When tetragonal Sc5Pt4Zn (P4/mmm, no. 123) is calculated with DFT-LDA, the computed bandgap is 0.00 eV. We ran PET-OMat-S (machine-learned potential) on tetragonal UPdBi2 (P4/nmm, no. 129) and found that its G_Hill is 21.49 GPa, its Young's modulus E in the Hill approximation is 58.18 GPa, its elastic tensor component C11 is 90.32 GPa, its elastic tensor component C12 is 60.54 GPa, its elastic tensor component C13 is 48.30 GPa and its elastic tensor component C33 is 100.5 GPa. When Ge5S3Te2 (Immm) is calculated with DFT-LDA, the mean atomic volume is 21.3 A^3/atom. When ZrSn3SSe7 (P3m1) is calculated with r2SCAN+D3(BJ) (remark: doubtful), the c-axis length is 24.69 Å. When cubic LiLuNiGe (F-43m, no. 216) is calculated with optB86b-vdW (remark: without LO-TO splitting), the highest Γ-point phonon frequency is 397 cm⁻¹. We ran r2SCAN meta-GGA on Co2SiGe (Cm) and found that its N(E) within ~0.2 eV of EF is 0.515 states/eV per atom. We ran WC on rhombohedral TlIBr6 (R-3m, no. 166) and found that its formation energy per atom is -0.36 eV/atom. When C6H9FO4 (P212121) at ambient pressure is measured, the volume is 8.98 Å³/atom (150 K, diffraction). We ran PET-MAD-S 1.6+D3(BJ) (machine-learned potential) on orthorhombic C6H9FO4 (P2_12_12_1, no. 19) (at 2 GPa) and found that its mean atomic volume is 7.8 A^3/atom.